{"formula": "hexagonal NbS2", "sg": "P-6m2", "xc": "mBEEF", "computed band gap [eV]": 0.0, "experiment": "NbS2 (P63/mmc): band gap = 0 eV (a metal, no gap)"}
{"formula": "trigonal Fe3CoPdMn", "sg": "P3m1", "case": "at 10 GPa", "xc": "DFT (r2SCAN)", "volume [Å³/atom]": 12}
{"formula": "triclinic MgS2O7", "sg": "P-1", "xc": "DFT (PBEsol)", "lattice constant a [Å]": 4.925, "lattice constant b [Å]": 6.952, "lattice constant c [Å]": 8.294, "density [g/cm³]": 2.442, "mean distance to the nearest neighbour [Å]": 1.527}
{"formula": "Ag4TeO4S", "sg": "P213", "xc": "hybrid DFT (HSE06)", "computed band gap [eV]": 1.8}
{"formula": "NiVO4", "sg": "P2/c", "case": "at 6 GPa", "xc": "hybrid DFT (HSE06)", "net magnetic moment [μB/atom]": 0.2}
{"formula": "ScZr4TiPb4", "sg": "P4/m", "xc": "PET-OMat-S (machine-learned potential)", "lowest optical phonon at the zone centre (negative if imaginary) [cm⁻¹]": 68.49}
{"formula": "rhombohedral KNa2P", "sg": "R3m", "xc": "PET-MAD-S 1.6 (machine-learned potential)", "elastic constant C44 [GPa]": 4.76, "Poisson's ratio (Hill average)": 0.239, "longitudinal speed of sound in a polycrystal [km/s]": 4.356, "transverse speed of sound in a polycrystal [km/s]": 2.549, "elastic Debye temperature [K]": 268.6}
{"formula": "hexagonal WSTe", "sg": "P63mc", "xc": "optB88-vdW", "bulk modulus [GPa]": 50}
{"formula": "Y2Co3RhB4C2", "sg": "C222", "xc": "DFT (PBEsol)", "volume [Å³/atom]": 11}
{"formula": "orthorhombic VCr2MgB4", "sg": "Pmmm", "xc": "DFT (PBEsol)", "elastic Debye temperature [K]": 915.5}
{"formula": "rhombohedral CdAlSbS", "sg": "R3m", "xc": "PET-OMat-S (machine-learned potential)", "elastic constant C44 [GPa]": 19.09, "Poisson's ratio (Hill average)": 0.298, "longitudinal speed of sound in a polycrystal [km/s]": 4.217, "transverse speed of sound in a polycrystal [km/s]": 2.260, "elastic Debye temperature [K]": 247.1}
{"formula": "orthorhombic Li3NbS2Se2", "sg": "Cmm2", "xc": "r2SCANh", "computed band gap [eV]": 3.4}
{"formula": "monoclinic MoPt2S6", "sg": "C2/m", "xc": "rev-vdW-DF2", "volume [Å³/atom]": 19}
{"formula": "orthorhombic C7H13Cl2N", "sg": "P212121", "xc": "HISS", "computed band gap [eV]": 7.1}
{"formula": "monoclinic Ca2Pd6Ga", "sg": "C2/m", "case": "+1% uniaxial strain along [100]", "xc": "DFT (r2SCAN)", "lattice constant a [Å]": 9.805, "lattice constant b [Å]": 5.652, "lattice constant c [Å]": 6.084, "density [g/cm³]": 8.036, "mean distance to the nearest neighbour [Å]": 2.586, "shortest distance from Pd to its first shell of neighbours [Å]": 2.460}
{"formula": "tetragonal Mg2CdZn2Se5", "sg": "I-4m2", "case": "on the lattice of Mg2CdZn2S5", "xc": "DFT (r2SCAN)", "computed smallest direct gap [eV]": 2.672}